First-principles data

Calculations on tetragonal BaLa₃Pd (I4mm) with DFT-PBEsol (remark: without LO-TO splitting) yield an ω_max(Γ) of 139 cm-1. With DFT-r2SCAN, we obtain for orthorhombic Lu₃ScSe₃O₄ (Amm2) (fixed Lu₃ScS₃O₄ cell) (remark: without LO-TO splitting) an ω_max(Γ) of 578 cm-1. Calculations on Mg2Cd2HgTe5 (Imm2) (+1.6% biaxial strain in the (100) plane) with DFT-r2SCAN (remark: without LO-TO splitting) yield an ω_max(Γ) of 244 cm-1. With DFT-r2SCAN, we obtain for Mn2B (I4/mcm) (remark: without LO-TO splitting) an ω_max(Γ) of 637 cm-1. With SG4, we obtain for BaMgRh2N2 (P4/mmm) (on the lattice of CaMgRh2N2) (remark: without LO-TO splitting) an ω_max(Γ) of 821 cm-1. Calculations on ottemannite (tin sesquisulfide) (uniaxial [010] strain of +1.5%, laterally clamped) with PBEsol0 (remark: without LO-TO splitting) yield an ω_max(Γ) of 333 cm-1. Calculations on Cu5Ge (Cmmm) with DFT-PBEsol (remark: without LO-TO splitting) yield an ω_max(Γ) of 237 cm-1. Calculations on trigonal YSn₂N₃ (P3̄m1) with DFT-r2SCAN (remark: without LO-TO splitting) yield an ω_max(Γ) of 513 cm-1. With DFT-PBEsol, we obtain for tetragonal ordered Cd₀.₂Hg₀.₄Zn₀.₄Se (I4̄m2) (remark: without LO-TO splitting) an ω_max(Γ) of 211 cm-1. With DFT-r2SCAN, we obtain for Na2AcLaSe4 (P2/m) (remark: without LO-TO splitting) an ω_max(Γ) of 176 cm-1. Calculations on rhombohedral KAg₂RhF₆ (R3̄) (fixed RbAg₂RhF₆ cell) with DFT-r2SCAN (remark: without LO-TO splitting) yield an ω_max(Γ) of 497 cm-1. Calculations on cubic Ca₂AuCu (Fm3̄m) with DFT-r2SCAN (remark: without LO-TO splitting) yield an ω_max(Γ) of 211 cm-1. With DFT-PBEsol, we obtain for orthorhombic ordered Hg₀.₂Zn₀.₈Se₀.₆Te₀.₄ (Imm2) (remark: without LO-TO splitting) an ω_max(Γ) of 215 cm-1. With HSE06+D3(BJ), we obtain for orthorhombic copper(II) selenide (Pmmn) (remark: without LO-TO splitting) an ω_max(Γ) of 250 cm-1. In the lab, CuSe (hexagonal CuSe, P63/mmc) shows a highest zone-centre phonon of 262 cm⁻¹ (powder, micro-Raman spectroscopy). With DFT-PBEsol, we obtain for cubic MgRh₂In (Fm3̄m) (remark: without LO-TO splitting) an ω_max(Γ) of 287 cm-1. Calculations on rhombohedral AuYTe₂ (R3m) with vdW-DF-C09 (remark: without LO-TO splitting) yield an ω_max(Γ) of 214 cm-1.